Simulation summary

At the PET-OMAD-S (machine-learned potential) level, HfVWC$_2$ (space group R3m) shows a mean atomic volume of 11.8 Å³/atom.
According to r²SCAN, Ni$_2$GeSi (space group Pmc2$_1$) has a mean atomic volume of 12.6 Å³/atom.
In experiments on MnTe (P63/mmc) at ambient pressure, the volume is 25.08 Å³/atom (diffraction). According to PBE, MnTe (space group P6$_3$/mmc) (at 3 GPa) has a mean atomic volume of 21.7 Å³/atom.
According to SevenNet-l3i5 (machine-learned potential), Zr$_4$Nb$_2$CN$_5$ (space group Pm) (-1% biaxial strain in the (100) plane) has a mean atomic volume of 11.9 Å³/atom.
According to MACE-MPA-0 (machine-learned potential), Ba$_2$ZrHfO$_6$ (space group P4/mmm) has a mean atomic volume of 15.1 Å³/atom.
According to PBEsol, TaNbMo$_2$Ir$_4$Si$_4$ (space group Pm) has a mean atomic volume of 14.3 Å³/atom.
At the SevenNet-0 (machine-learned potential) level, NiAl$_2$ (space group P-3m1) (+0.5% biaxial strain in the (0001) plane) shows a mean atomic volume of 13.9 Å³/atom.
At the LDA level, Au$_3$Ag$_2$Sn (space group C2/m) (-2.4% biaxial strain in the (001) plane) shows a mean atomic volume of 17.1 Å³/atom.
At the MACE-MPA-0 (machine-learned potential) level, CuScSn$_2$O$_6$ (space group R3) shows a mean atomic volume of 12.5 Å³/atom.
At the PBE level, W3Fe (space group R-3m) shows a mean atomic volume of 15.0 Å³/atom.
As measured, SiSe2 (Ibam) has a volume of 28.28 Å³/atom (diffraction). At the PBE+D3(BJ) level, SiSe2 (space group P63/mmc) shows a mean atomic volume of 19.7 Å³/atom.
According to PBE+D3(BJ), BiSb$_3$Se$_4$Te$_2$ (space group Pm) (-1.5% biaxial strain in the (001) plane) has a mean atomic volume of 28.0 Å³/atom.
According to PET-MAD-S 1.6 (machine-learned potential), B$_2$AlSb$_3$ (space group P3m1) has a mean atomic volume of 21.5 Å³/atom.
At the r²SCAN level, PtCu$_3$ (space group C2/m) (-0.75% biaxial strain in the (100) plane) shows a mean atomic volume of 12.5 Å³/atom.
According to GFN1-xTB (tight binding), In$_3$GaN$_3$As (space group Amm2) has a mean atomic volume of 18.1 Å³/atom.
In experiments on HfN (Fm-3m), the volume is 11.53 Å³/atom (diffraction). At the r²SCAN+rVV10 level, rock-salt HfN shows a mean atomic volume of 11.5 Å³/atom.
At the PBEsol level, Cu$_{10}$Hg$_2$Sb$_4$S$_{13}$ (space group I-42m) (+1% biaxial strain in the (001) plane) shows a mean atomic volume of 19.6 Å³/atom.
According to rigid-ion Morse (force field), ZnSnO$_3$ (space group C2/m) (+2% uniaxial strain along [010]) has a mean atomic volume of 12.2 Å³/atom.
At the r²SCAN level, BaTaO$_3$ (space group Pm-3m) (+1% biaxial strain in the (111) plane) shows a mean atomic volume of 13.9 Å³/atom.
According to PBE, pyrochlore Lu$_2$Ti$_2$O$_7$ (space group Fd-3m) (-2% biaxial strain in the (001) plane) has a mean atomic volume of 11.4 Å³/atom.
At the r²SCAN level, SnGeSi (space group Pmm2) (+0.75% uniaxial strain along [001]) shows a mean atomic volume of 25.6 Å³/atom.
According to PET-OMAD-S (machine-learned potential), RbPbBr$_2$I (space group P4/mmm) has a mean atomic volume of 42.9 Å³/atom.
In the lab, SnO2 (P42/mnm) shows a volume of 11.92 Å³/atom (diffraction). At the PET-MAD-S 1.6 (machine-learned potential) level, SnO$_2$ (space group P6$_2$22) shows a mean atomic volume of 22.5 Å³/atom.
At the SevenNet-l3i5 (machine-learned potential) level, Ga3Al3As5Sb (space group P3m1) shows a mean atomic volume of 24.8 Å³/atom.
At the PBE level, WSn$_3$S$_8$ (space group R-3m) (-0.8% biaxial strain in the (0001) plane) shows a mean atomic volume of 23.9 Å³/atom.
According to GFN1-xTB (tight binding), InGaAlP$_3$ (space group Cm) (at 4 GPa) has a mean atomic volume of 22.0 Å³/atom.
According to SevenNet-l3i5 (machine-learned potential), Sc$_2$InAlN$_4$ (space group P2/m) has a mean atomic volume of 11.3 Å³/atom.
Measurements on BiF3 (Fm-3m) find a volume of 12.09 Å³/atom (295 K, diffraction). According to LDA, alpha-BiF$_3$ (started as P-43m) has a mean atomic volume of 11.3 Å³/atom.
At the PBEsol level, Cd5S2Se2Te (space group I-4m2) (-1.5% uniaxial strain along [001]) shows a mean atomic volume of 27.7 Å³/atom.
Experimentally, unstrained Pd3Sn (Pm-3m) has a volume of 15.71 Å³/atom (diffraction). At the PBEsol level, Pd$_3$Sn (space group Pmmn) (+1.6% biaxial strain in the (100) plane) shows a mean atomic volume of 15.9 Å³/atom.
At the rigid-ion Morse (force field) level, Mg$_5$Zn$_2$O$_7$ (space group I4/mmm) (-2.4% uniaxial strain along [001]) shows a mean atomic volume of 9.3 Å³/atom.
In experiments on ZrN (Fm-3m), the volume is 11.99 Å³/atom (diffraction). At the rSCAN level, rock-salt ZrN shows a mean atomic volume of 12.0 Å³/atom.